Within r2SCAN meta-GGA, WMoIrPt (Pmm2) is found to have an average DOS within approximately ±0.2 eV of the Fermi level of 0.473 states/eV per atom and an average band velocity magnitude at E_F of 5.717 10⁵ m/s.
CoMg2CdO4 (Pm) was studied in PET-OMat-S (machine-learned potential) (remark: without LO-TO splitting), where its highest optical phonon frequency at Γ equals 568 cm^-1.
Within WC, VPt (P4/mmm) is found to have an average DOS within approximately ±0.4 eV of the Fermi level of 0.810 states/eV per atom.
Within PET-OMAD-S (machine-learned potential), In2CTe (R-3m) is found to have a G_VRH of 29.40 GPa, a Hill Young's modulus E_H of 78.59 GPa, an elastic constant C11 of 130.6 GPa, an elastic constant C12 of 60.94 GPa, an elastic constant C13 of 54.39 GPa and an elastic constant C33 of 122.3 GPa.
Within DFT (PBE), ordered Mg0.5Zn0.5O (P3m1) (under biaxial strain of +0.8% in the (0001) plane) is found to have a computed VBM–CBM gap of 1.71 eV. When Mg0.5Zn0.5O (alloy, P63mc) is measured, the band gap is 4.5 eV (film).
Within SevenNet-0 (machine-learned potential), Ta2YCs2O8 (P4/mmm) is found to have a frequency of the lowest Γ-point optical mode (negative values denote imaginary frequencies) of -134.5 cm^-1.
Pb2BiLiO6 (P4/mmm) was studied in WC (remark: doubtful), where its average DOS within approximately ±0.2 eV of the Fermi level equals 0.106 states/eV per atom.
AlB5N6 (R32) (ε_[11-20] = -0.8%, uniaxial) was studied in PBE+D3(BJ), where its volume equals 9.5 Å³/atom.
TiWSeTe3 (P3m1) was studied in rev-vdW-DF2 (remark: without LO-TO splitting), where its highest optical phonon frequency at Γ equals 299 cm^-1.
BiSbSe2Te (R3m) was studied in r2SCAN+rVV10, where its computed minimum direct band gap equals 0.551 eV. Measurements on BiSbSe2Te (tetradymite solid solution, R-3m) find a band gap of 0.3 eV (77 K, scanning tunneling spectroscopy).
ordered Ga0.5Al0.5P0.5Sb0.5 (R3m) (under biaxial strain of +1% in the (0001) plane) was studied in DFT (PBE), where its lattice constant a equals 4.174 Å, its cell length c equals 20.29 Å, its theoretical density equals 4.058 g cm⁻³, its mean nearest-neighbour (NN) spacing equals 2.476 Å, its distance from antimony to the closest atom in its first coordination shell equals 2.612 Å and its longest Sb–X distance (X = first-shell neighbor) equals 2.692 Å.
NiFeB2 (Pmn21) (ε_[100] = -1.5%, uniaxial) was studied in DFT (PBE), where its average DOS within approximately ±0.2 eV of the Fermi level equals 0.495 states/eV per atom, its ΔE vs. the undeformed cell equals 1.593 meV per atom and its longitudinal stress in uniaxial tension (+) or compression (−) equals -3.030 GPa.